Computed values

NaCeP2Se6 (P21/c) / HSE06 / spin moment of Ce: 1.00 μB
orthorhombic SiS2 (Ibam) / HSE06 / theoretical least direct gap: 4.69 eV
potassium chloride / optB88-vdW / lattice constant a: 6.248 Å; vs measured: a = 6.28 Å (298 K, x-ray diffraction)
Heusler Pd2HfAl (Fm-3m) / GGA-PBE / volume: 16.6 Å³ per atom
tungsten oxytetrachloride (I4) / optB88-vdW (remark: without LO-TO splitting) / highest zone-center phonon: 770 cm⁻¹
orpiment (arsenic trisulfide) / HSE06 (remark: it relaxed far from the starting structure) / formation energy: -0.15 eV per atom; vs measured: formation enthalpy -22.156 kcal/mol (orpiment, 298 K)
CeIr2 (Fd-3m) / r²SCAN+D3 / spin moment of Ce: 0.29 μB
rock-salt europium telluride / r²SCAN+rVV10 / volume: 34.4 Å³ per atom; vs measured: volume 35.68 Å³/atom (diffraction)
Y3Ga5O12 (Ia-3d), on the r2SCAN+D4 structure / r²SCAN / electronic permittivity: 3.83; vs measured: electronic permittivity 3.72 (garnet)
gamma-CuTi-type ZrAg / SCAN / volume: 19.8 Å³ per atom; vs measured: volume 19.85 Å³/atom (diffraction)
rhodochrosite (manganese carbonate) / vdW-DF3-opt2, Reuss's bound, as under hydrostatic pressure / bulk modulus: 102 GPa; vs measured: bulk modulus 114 GPa (rhodochrosite)
chromite (FeCr2O4) / r²SCAN / volume: 10.4 Å³ per atom; vs measured: volume 10.50 Å³/atom (diffraction)
AgPd(IO3)3 (P-1) / HSEsol / theoretical least direct gap: 3.52 eV
scheelite-type barium tungstate / vdW-DF2 / lattice constant a: 5.748 Å / lattice constant c: 13.048 Å; vs measured: a = 5.604, c = 12.708 Å (X-ray powder diffraction)
B2 RhGa (Pm-3m) / GGA-PBE / lattice constant a: 3.036 Å; vs measured: a = 3.01 Å (CsCl type)
Tl2CdSnSe4 (I-42m), on the r2SCAN+rVV10 structure / PBE0 / theoretical least direct gap: 1.72 eV; vs measured: band gap 1.39 eV (optical)